DFT results

GGA-PBE gives Ba<sub>3</sub>Sr<sub>3</sub>Pb<sub>2</sub>O<sub>2</sub> [No. 115] a cell parameter a of 5.401 Å and a lattice parameter c of 10.75 Å. When ZrTe (Pnma) is measured, a = 7.391, b = 3.772, c = 6.943 Å (293 K, diffraction, on the paper's own axes). GGA-PBEsol predicts that MnP-type ZrTe [No. 62] has a cell parameter a of 7.343 Å, a unit cell dimension b of 3.733 Å, a lattice parameter c of 6.936 Å, a ρ of 7.644 g/cm^3, a mean NN distance of 2.856 Å and a minimum distance between any two atoms of 2.856 Å. Measurements on Na2PtO3 (Fddd) find a = 6.282, b = 9.062, c = 18.838 Å (diffraction, on the paper's own axes). GGA-PBE predicts that Na2PtO3 [Fddd] has a cell parameter a of 6.466 Å, a unit cell dimension b of 9.070 Å and a lattice parameter c of 19.02 Å. GGA-PBE gives N<sub>O</sub> (next to 2 Ru and 1 Ti) in TiRuO<sub>4</sub> [No. 65] (25% N) a cell parameter a of 6.563 Å, a unit cell dimension b of 6.954 Å, a lattice parameter c of 2.986 Å, an avg. dopant–NN distance (3 neighbors) of 2.056 Å and a change in average atomic volume of 5.266 %. GGA-PBE gives Sb2AsNF [C2/m] a cell parameter a of 11.16 Å, a unit cell dimension b of 3.701 Å and a lattice parameter c of 11.72 Å. GGA-PBEsol gives Zn<sub>Cu</sub> (site 1 of 2) in famatinite-type Cu<sub>3</sub>AsSe<sub>4</sub> (1 in 12) a cell parameter a of 5.563 Å, a lattice parameter c of 11.02 Å, an avg. dopant–NN distance (4 neighbors) of 2.441 Å and a change in average atomic volume of 1.216 %. GGA-PBEsol gives Mg<sub>2</sub>CdZnO<sub>4</sub> [No. 6] (under -1% of biaxial strain in the (001) plane (on the ordered crystal's own axes)) a cell parameter a of 5.273 Å, a unit cell dimension b of 3.291 Å and a lattice parameter c of 5.882 Å. GGA-PBEsol gives Hg<sub>Al</sub> (site 4 of 6) in GaAl<sub>6</sub>N<sub>7</sub> [No. 160] (5.56% Hg) a cell parameter a of 3.125 Å, a lattice parameter c of 53.87 Å, an avg. dopant–NN distance (4 neighbors) of 2.212 Å and a change in average atomic volume of 2.264 %. GGA-PBEsol gives Cd<sub>In</sub> (10-fold site) in InTe [No. 140] (1 in 16) a cell parameter a of 8.259 Å, a lattice parameter c of 7.079 Å, an avg. dopant–NN distance (10 neighbors) of 3.451 Å and a change in average atomic volume of -1.180 %. GGA-PBE predicts that a sheet of SnSiS2Se2 has a cell parameter a of 3.614 Å, a mean NN distance of 2.452 Å, a thickness t measured between outermost atomic centres of 2.958 Å, a mean nearest-neighbour (NN) distance of silicon for a coordination number of 6 of 2.451 Å and a mean nearest-neighbour (NN) distance of tin for a coordination number of 6 of 2.636 Å. r²SCAN gives Al<sub>Se</sub> in K<sub>2</sub>CdSe<sub>2</sub>O<sub>6</sub> [No. 166] (1 in 8) a cell parameter a of 5.745 Å, a lattice parameter c of 18.74 Å, an avg. dopant–NN distance (3 neighbors) of 1.684 Å and a change in average atomic volume of 0.251 %. GGA-PBE gives GaAl<sub>2</sub>Sb<sub>3</sub> [No. 156] a cell parameter a of 4.404 Å, a lattice parameter c of 10.78 Å, a ρ of 4.485 g/cm^3, a mean NN distance of 2.695 Å and a minimum distance between any two atoms of 2.692 Å.